DFT results

compound, space group, system, lab value, theory, remark, result
Ge₃N₈Zr₃, "R3, no. 146", -, -, GLLB-SC, -, calculated band gap 3.79 eV
hexagonal iron(II) selenide, "P6₃/mmc, no. 194", +1.5% biaxial strain in the (0001) plane, -, GGA-PBE, -, net moment 1.21 μB/atom
AgCu2AuSn2, I4mm, -, -, GGA-PBE, -, lattice constant a 4.205 Å; lattice constant c 12.82 Å; density 9.805 g/cm³; mean distance to the nearest neighbour 2.726 Å; shortest distance from Cu to its first shell of neighbours 2.685 Å; longest distance from Cu to its first shell of neighbours 2.973 Å
gallium phosphide (GaP), -, on the lattice of InP, "unstrained GaP (zinc blende, F-43m): highest zone-centre phonon 367 cm⁻¹ (Raman spectroscopy)", MACE-MPA-0 (machine-learned potential), without LO-TO splitting, top optical phonon 244 cm-1
Cu5NiSn2, Pmm2, "+1.6% uniaxial strain along [010], other dimensions held", -, LDA, -, calculated band gap 0.00 eV
GeSbSe₄Y, -, nanosheet, -, GGA-PBE, -, ionization energy 5.80 eV
HfSSe, -, nanosheet, -, GGA-PBE, -, ionization energy 6.00 eV
Cr2O3, R-3c, -1% biaxial strain in the (0001) plane, "unstrained Cr2O3 (R-3c): volume 9.64 Å³/atom (298 K, diffraction)", rigid-ion Morse (force field), -, volume 9.7 Å³/atom
NiTiO3, R3c, +1% biaxial strain in the (0001) plane, unstrained NiTiO3 (R-3): volume 10.08 Å³/atom (diffraction), PET-OMat-S (machine-learned potential), -, volume 10.5 Å³/atom
Pb2ZrHfO6, P4/mmm, -, -, GGA-PBE, -, volume 14.6 Å³/atom
Ni₇Pd, "Pmmm, no. 47", -0.75% biaxial strain in the (001) plane, -, GGA-PBE, -, net moment 0.59 μB/atom
Zn4SiIBr3, P-43m, -, -, PET-OMat-S (machine-learned potential), -, lowest optical phonon at the zone centre (negative if imaginary) -123.8 cm⁻¹